Calculated properties

Within DFT-r2SCAN, MnRu₃Al₂ in P4/mmm (remark: not the ground state) is found to have a total magnetic moment per atom of 0.39 Bohr magnetons per atom. Within DFT (LDA), CrMn2Co in Fm-3m (+2.4% biaxial strain in the (110) plane) (remark: doubtful) is found to have a total magnetic moment per atom of 1.18 Bohr magnetons per atom. CoPd₃Ni₃ in R3m was studied in DFT-PBEsol, where its total magnetic moment per atom equals 0.65 Bohr magnetons per atom. LiErNiSn in F-43m was studied in DFT-PBEsol, where its total magnetic moment per atom equals 0.71 Bohr magnetons per atom. MnGa4 in Im-3m (+4.5% shear strain between [110] and [001]) was studied in r2SCAN+rVV10 (remark: not the ground state), where its total magnetic moment per atom equals 0.17 Bohr magnetons per atom. Within HISS, NaCrTe₂ in P-3m1 is found to have a total magnetic moment per atom of 0.75 Bohr magnetons per atom. Measurements on it find a saturation moment per atom of 0.65 μB (single crystal, in a saturating field, 2 K, SQUID magnetometry). CoCu₅ in Cmmm (at 5 GPa) was studied in DFT-HSE06, where its total magnetic moment per atom equals 0.32 Bohr magnetons per atom. Ni4In in Imma was studied in DFT-HSE06, where its total magnetic moment per atom equals 0.54 Bohr magnetons per atom. Within DFT-PBEsol, V₆AlSn in Pm-3 is found to have a total magnetic moment per atom of 0.15 Bohr magnetons per atom. Within DFT-PBEsol, Ta3Ir4Co in P4/mmm (on the lattice of Ta3Ir4Al) is found to have a total magnetic moment per atom of 0.31 Bohr magnetons per atom. Within DFT-HSE06, Mn₅Fe₂Ni₇ in P4/mmm (+1.2% isotropic strain within the (001) plane) is found to have a total magnetic moment per atom of 2.39 Bohr magnetons per atom. Within HSE03, FeSbO₄ in I4₁md is found to have a total magnetic moment per atom of 0.00 Bohr magnetons per atom. Within DFT-PBEsol, NdZnIn₃ in I4mm is found to have a total magnetic moment per atom of 0.72 Bohr magnetons per atom. GdOCl in P4/nmm (+1.5% uniaxial strain along [001]) was studied in optB86b-vdW+U+SOC, where its total magnetic moment per atom equals 2.32 Bohr magnetons per atom. Within DFT-r2SCAN, YFe₂Ge₂ in I4/mmm is found to have a total magnetic moment per atom of 1.05 Bohr magnetons per atom. V₂AlB₂ in Cmmm was studied in PBEsol+SOC, where its total magnetic moment per atom equals 0.19 Bohr magnetons per atom. Within DFT-r2SCAN, Pb2CuWO6 in Fm-3m (on the lattice of Pb2MnWO6) is found to have a total magnetic moment per atom of 0.10 Bohr magnetons per atom. Sr₂MnN₂O₈ in C2/m was studied in DFT-PBEsol (remark: doubtful: two programs disagree under PBEsol), where its total magnetic moment per atom equals 0.38 Bohr magnetons per atom. Within SOGGA11, beta-Pu₂O₃ (uniaxial strain ε = +1.2% along [11-20]) is found to have a total magnetic moment per atom of 2.00 Bohr magnetons per atom. Within SCAN, Mn₂AlInN in P4/mmm is found to have a total magnetic moment per atom of 1.48 Bohr magnetons per atom. Within TM, FeB-type MnB in Pnma is found to have a total magnetic moment per atom of 0.92 Bohr magnetons per atom. As measured, it has a saturation moment per atom of 0.96 μB (0 K). Cr₂Rh₅Pt in I4/mmm was studied in DFT-PBEsol, where its total magnetic moment per atom equals 0.35 Bohr magnetons per atom. Within DFT (LDA), CaNiO in P42/mmc (on the lattice of CaNiN) is found to have a total magnetic moment per atom of 0.00 Bohr magnetons per atom. BiTiF₆ in R-3 was studied in DFT (LDA), where its total magnetic moment per atom equals 0.12 Bohr magnetons per atom. Rb5RhSO2 in P4/mmm was studied in DD-r2SCANH, where its total magnetic moment per atom equals 0.22 Bohr magnetons per atom. Cu₅Co₇ in P3m1 was studied in DFT-HSE06, where its total magnetic moment per atom equals 1.11 Bohr magnetons per atom. Zn₇CuO₈ in P4/mmm was studied in DFT-PBEsol, where its total magnetic moment per atom equals 0.03 Bohr magnetons per atom. ScFeC₂ in Amm2 was studied in WC, where its total magnetic moment per atom equals 0.20 Bohr magnetons per atom. IrPd₅Ni₆ in Pmm2 was studied in vdW-DF2, where its total magnetic moment per atom equals 0.46 Bohr magnetons per atom. pyrochlore Lu₂V₂O₇ in Fd-3m (at 8 GPa) was studied in vdW-DF2, where its total magnetic moment per atom equals 0.18 Bohr magnetons per atom. In the lab, Lu2V2O7 (Fd-3m) shows a net moment of 0.176 μB/atom (at 5 K, by magnetisation measurements, on a polycrystal). TiFe₄Ir in F-43m (uniaxial strain ε = +1.2% along [001]) was studied in DFT-PBEsol, where its total magnetic moment per atom equals 1.14 Bohr magnetons per atom. BaMoSe₃ in P6₃/mmc was studied in DFT (LDA), where its total magnetic moment per atom equals 0.26 Bohr magnetons per atom.